crystal, space group, functional, cell volume per atom [Å3/atom], experimental value
In(OH)3, R-3, optB86b-vdW, 9.1, -
InSb2Se4Br, C2/m, PBE, 29.6, "volume 27.35 Å³/atom (293 K, diffraction)"
sodium indium telluride NaInTe2, #140, HSE06, 31.6, volume 31.53 Å³/atom (diffraction)
B11 AuTi, #129, vdW-DF3-opt2, 16.7, AuTi (Pm-3m): volume 17.23 Å³/atom (diffraction)
chromium boride Cr5B3, #140, PBE+D3, 8.9, volume 9.18 Å³/atom (diffraction)
PbTaSe2, P-6m2, r2SCAN, 24.5, volume 23.96 Å³/atom (diffraction)
zinc molybdenum oxide Zn2Mo3O8, #186, revPBE, 11.5, "volume 11.00 Å³/atom (18 K, diffraction)"
Ba3MgSb2O9, P63/mmc, PBE+D3, 14.4, volume 14.21 Å³/atom (diffraction)
Mn-Pd compound MnPd, #221, PBE0, 15.3, volume 15.63 Å³/atom (diffraction)
Cs2HgSn3S8, P212121, vdW-DF2, 33.9, "volume 30.25 Å³/atom (293 K, diffraction)"
rock-salt lanthanum monoselenide, #225, HSE06, 27.9, volume 27.65 Å³/atom (diffraction)
K4Nb6O17, Pna21, LAK, 15.7, volume 15.55 Å³/atom (diffraction)
cubic perovskite BTO, -, vdW-DF3-opt2, 12.7, volume 12.86 Å³/atom (diffraction)
D019 lanthanum trialuminide, -, r2SCANh, 22.4, -
tantalum tetrachloride, #12, "PET-OMat (a learned potential that was trained on PBE), at its own relaxed structure and not DFT's", 30.1, volume 24.57 Å³/atom (diffraction)
AlB2-type tantalum diboride, #191, LDA, 8.8, volume 8.81 Å³/atom (diffraction)
GdH2NO5, #4, BLYP, 11.1, "volume 10.11 Å³/atom (296 K, diffraction)"
Y-Ag compound YAg2, #139, revPBE, 22.3, -
orthorhombic YF3, Pnma, rev-vdW-DF2, 12.1, volume 11.95 Å³/atom (diffraction)
PbVO2(SeO3)F, Pbca, r2SCAN+D3, 14.2, "volume 14.46 Å³/atom (293 K, diffraction)"
PbHfO3, Pbam, HSEsol, 13.8, volume 14.12 Å³/atom (diffraction)
Heusler Fe2SnV, -, vdW-DF3-opt2, 13.2, volume 13.23 Å³/atom (diffraction)
marcasite-type As2Os, -, BEEF-vdW, 17.6, "volume 16.66 Å³/atom (298 K, diffraction)"
BiCsGeS4, #14, BEEF-vdW, 31.5, "volume 28.72 Å³/atom (153 K, diffraction)"